Simulation summary

* NbAs in I4_1md, constrained to the NbP lattice: PET-MAD-S 1.6 (machine-learned potential) bulk elastic modulus 230 GPa; vs observed: NbAs (tetragonal, I41md): bulk modulus = 180 GPa (high-pressure XRD)
* fluorite-type SrCl2 in Fm-3m: DFT (PBE) bulk elastic modulus 34 GPa; vs observed: bulk modulus = 37.04 GPa (fluorite, single crystal, 300 K, isothermal, resonance)
* In3AlP3Sb in Amm2: PET-MAD-S 1.6 (machine-learned potential) bulk elastic modulus 61 GPa
* Cd4S2SeTe in R3m: PET-OMAD-S (machine-learned potential) bulk elastic modulus 51 GPa
* PtPb4 in Ccce: PET-MAD-S 1.6 (machine-learned potential) bulk elastic modulus 39 GPa
* fcc Ir in Fm-3m: DFT (r2SCAN) bulk elastic modulus 365 GPa; vs observed: bulk modulus = 355 GPa (fcc)
* In5YN6 in P31m: PET-MAD-S 1.6 (machine-learned potential) bulk elastic modulus 130 GPa
* Ag3Pd3Sb2 in I-4m2: MACE-MPA-0 (machine-learned potential) bulk elastic modulus 99 GPa
* TiCu in R-3m: EAM (force field) (remark: doubtful: it relaxed to a cell whose proportions differ from the given one's by over 8%) bulk elastic modulus 90 GPa
* V2CO in P-6m2: SevenNet-0 (machine-learned potential) bulk elastic modulus 174 GPa
* Al6P5As in P3m1: DFT (PBEsol) bulk elastic modulus 84 GPa
* ordered In0.75Ga0.25Se in P3m1: PBE+D3(BJ) bulk elastic modulus 27 GPa
* PdSnSe in P213: MACE-MPA-0 (machine-learned potential) bulk elastic modulus 70 GPa
* Pt2GeSi in P21/m: DFT (PBE) bulk elastic modulus 152 GPa
* LiCuGa2Se4 in I-4: SevenNet-l3i5 (machine-learned potential) bulk elastic modulus 44 GPa
* Au in Fm-3m: DFT (PBEsol) bulk elastic modulus 173 GPa; vs observed: bulk modulus = 171.7 GPa (cubic, 298 K, adiabatic)